DFT results

PBE0 run on K3AgCr2O8 in No. 164 finished: computed electronic band gap = 4.3 eV
PBEsol run on VNb2TaS8 in Cmmm finished: computed electronic band gap = 0.0 eV
PBE run on ZrTaCN in P3m1, -1% biaxial strain in the (0001) plane finished: computed electronic band gap = 0.0 eV
PBEsol run on L10 PtPd finished: computed electronic band gap = 0.0 eV
HSE06 run on xenotime-type scandium phosphate, under biaxial strain of -0.5% in the (001) plane finished: computed electronic band gap = 6.7 eV; vs experimental value: unstrained ScPO4 (I41/amd): optical gap = 7.5 eV (powder, exciton peak in VUV luminescence excitation spectrum)
PBEsol run on In2GaAlSe6 in No. 187, at 0.5 GPa finished: computed electronic band gap = 0.0 eV
r²SCAN+rVV10 run on ScPb2SbO6 in No. 123, under biaxial strain of +3.6% in the (100) plane finished: computed electronic band gap = 2.5 eV
HSE06@PBE run on ZrSnPtSe6 in No. 146, under biaxial strain of +0.8% in the (0001) plane finished: computed electronic band gap = 1.0 eV
PBEsol run on Ga4Br7 in No. 166 finished: computed electronic band gap = 1.8 eV
r2SCAN run on ZrTi3NbN5 in No. 107 finished: computed electronic band gap = 0.0 eV
PBEsol run on HfZrSeSTe2, sheet finished: computed electronic band gap = 0.0 eV
PBE0@PBE run on w-BN in P63mc finished: computed electronic band gap = 7.2 eV; vs experimental value: BN (hexagonal, P63/mmc): band gap = 6.4 eV (approximate)
HSE06@PBE run on Li2TaNbO6 in No. 148 finished: computed electronic band gap = 4.7 eV
PBE run on Sr3CrN3 in No. 176, +3% strain applied along the [0001] axis finished: computed electronic band gap = 0.0 eV
HSE06@PBE run on Ge2Si in No. 74, [001], [100] shear strain component = +2.25% finished: computed electronic band gap = 0.9 eV
r²SCAN+rVV10 run on Sn2SeTe in No. 11, cell parameters taken from Ge2SeTe finished: computed electronic band gap = 0.0 eV
HSE06@PBE run on CsMgF3 in Pm-3m finished: computed electronic band gap = 9.1 eV
PBE+D3 run on Zn2STe in No. 160 finished: computed electronic band gap = 0.3 eV; vs experimental value: ZnS0.5Te0.5 (alloy): band gap = 2.36 eV
PBEsol run on C14 ZrMn2 in No. 194, -0.75% strain applied along the [11-20] axis finished: computed electronic band gap = 0.0 eV
PBEsol run on SiSn in No. 160, -1.5% (0001) biaxial strain, out-of-plane dimension fixed finished: computed electronic band gap = 0.0 eV
HSE06@PBE run on Sr2ZrSnO6 in P4mm finished: computed electronic band gap = 4.4 eV
LDA run on iron palladium (FePd) in No. 166, under biaxial strain of -2% in the (10-10) plane finished: computed electronic band gap = 0.0 eV
PBEsol run on Hf2ZrC3 in No. 139, cell parameters taken from Hf2TiC3 finished: computed electronic band gap = 0.0 eV
r2SCAN run on MgAl in No. 10, +1% strain applied along the [001] axis finished: computed electronic band gap = 0.0 eV; vs experimental value: unstrained MgAl (phase not stated): band gap = 0 eV (metallic, no gap)
HSE06 run on ZnSnSeTe in P-6m2, on the lattice of CdSnSeTe finished: computed electronic band gap = 0.0 eV
PBE+D3(BJ) run on CaSbSe3 in No. 148 finished: computed electronic band gap = 1.2 eV
rSCAN run on Li3PS2Se2 in Fmm2, -4.5% uniaxial strain along [001] finished: computed electronic band gap = 1.9 eV
vdW-DF run on NbW3S2Se6 in P3m1, +3.6% biaxial strain in the (0001) plane, other dimensions held finished: computed electronic band gap = 0.0 eV
PBEsol run on FeB-type YNi in Pnma, +3.38% shear strain between [010] and [001] finished: computed electronic band gap = 0.0 eV
GW (G0W0 from PBEsol) run on PbFCl-type yttrium oxychloride finished: computed electronic band gap = 6.7 eV
LDA run on TaW2MoSe8 in No. 25, under biaxial strain of -2% in the (010) plane finished: computed electronic band gap = 0.0 eV
HSE06 run on AgScF4 in No. 166 finished: computed electronic band gap = 4.5 eV